| Crystal | Symmetry | Case | observed | Functional | Remark | Result |
|---|---|---|---|---|---|---|
| half-Heusler MgCuBi | F-43m | - | - | optB86b-vdW | - | E_form -0.13 eV per atom |
| CdZrH6 | R-3m, #166 | - | - | GGA-PBEsol | - | mean atomic volume 7.4 Å^3/atom |
| Ni2InAs | Pmn2_1, #31 | - | - | DFT-LDA | - | density of states at the Fermi level 0.329 states/eV per atom |
| spinel cadmium aluminum oxide | - | - | - | GGA-PBE | - | calculated VBM–CBM gap 2.82 eV |
| LaTaN2O | Fmmm, #69 | - | - | r²SCAN | - | mean atomic volume 13.2 Å^3/atom |
| CoPd3Cu2Sn6 | P-3m1, #164 | - | - | GGA-PBEsol | - | theoretical density 9.024 g cm⁻³; mean nearest-neighbor separation 2.614 Å; cell length a 4.048 Å; unit cell dimension c 15.79 Å; ⟨d_NN⟩ (Pd site, 8-fold coordination) 2.719 Å |
| lithium iron dioxide | R3m, #160 | - | - | GGA-PBEsol | not the ground state | net magnetic moment μ 1.16 μB per atom |
| ordered W0.5Mo0.5O3 | P2_1/m, #11 | +3% equibiaxial strain in (001), other strain components zero | - | rev-vdW-DF2 | - | m_e* 0.80 m0 |
| wurtzite Si0.5Ge0.5 | - | under uniaxial strain of +2% in the [1-100] direction, other dimensions fixed | Si0.5Ge0.5 (diamond-type random alloy, Fd-3m): highest zone-centre phonon = 490 cm⁻¹ (film, 300 K, Raman scattering) | GGA-PBE | without LO-TO splitting | ω_max(Γ) 391 1/cm |
| CdAlTlTe4 | I-4, #82 | - | - | r²SCAN | - | m_e* 0.37 m0 |
| Mn2Co4GaSi | R-3m | - | - | MACE-MPA-0 (machine-learned potential) | - | mean atomic volume 11.4 Å^3/atom |
| Ge2HfN4 | Pm, #6 | - | - | GGA-PBEsol | - | m_e* 0.30 m0 |
| NaCl-type cadmium(II) selenide | - | +3.6% axial strain in the [111] direction | unstrained CdSe (P63mc): volume = 28.05 Å³/atom (diffraction) | SCAN | - | mean atomic volume 23.3 Å^3/atom |
| Bi2FeAlO6 | R-3, #148 | ε_biax = +1% in the (0001) plane | - | GGA-PBEsol | doubtful | m_e* 3.53 m0 |
| cubic perovskite rubidium magnesium trifluoride | Pm-3m, #221 | - | - | r²SCAN | - | mean atomic volume 13.4 Å^3/atom |
| scandium sesquitelluride | R-3m, #166 | - | - | GW (G₀W₀@PBE) | - | calculated direct band gap 1.938 eV |